DFT results

Task: estimate the DFT-LDA result for BaPdLi2 [R-3m].
Answer: lowest optical phonon frequency at Γ (imaginary shown as negative) -40.12 cm^-1

Q: What does r2SCAN meta-GGA give for trigonal BaSi2 [P-3m1] ((11-20)-plane biaxial strain: -1.5%)?
A: The volume per atom is 25.0 Å^3/atom.
Experimentally, unstrained BaSi2 (P-3m1) has a volume of 25.20 Å³/atom (diffraction).

Q: What does r2SCAN+D3(BJ)-ATM give for K2AuCuSe2 [C2/m]?
A: The enthalpy of formation is -0.82 eV per atom.

Task: estimate the DFT (PBEsol) result for Au2CdI4 [I-42m] (remark: doubtful).
Answer: average high-frequency dielectric constant 6.909 and directionally averaged long-wavelength refractive index 2.628

Task: estimate the HSE06 hybrid DFT result for BaSrCa2As2O [I4mm] (at the lattice parameters of BaSrCa2Sb2O).
Answer: theoretical bandgap 1.67 eV

Task: estimate the r2SCAN meta-GGA result for D022 TaPd3 [I4/mmm].
Answer: D(E) averaged from about 0.2 eV below to about 0.2 eV above EF 0.339 states/eV per atom, average band velocity magnitude at EF 5.589 10⁵ m/s, unscreened plasma energy averaged over polarisation directions 4.547 eV, intraband plasma frequency ωp (E ∥ ab) 4.783 eV, bare c-axis plasma frequency ωp,c 4.033 eV and product of resistivity and electron mean free path, averaged over directions 15.02 10⁻¹⁶ Ω m²

Q: What does HSE06 hybrid DFT give for CdSnSe2 [C2/m]?
A: The D(E) averaged from about 0.4 eV below to about 0.4 eV above EF is 0.128 states/eV per atom.

Q: What does PET-OMat-S (machine-learned potential) give for ZrRh2Au [P4/mmm]?
A: The C44 is 108.9 GPa, the Voigt-Reuss-Hill Poisson ratio ν_VRH is 0.290, the polycrystalline longitudinal sound velocity is 4.935 km s⁻¹, the transverse acoustic velocity vT in polycrystalline form is 2.683 km s⁻¹ and the elastic-constant Debye temperature TD is 351.5 K.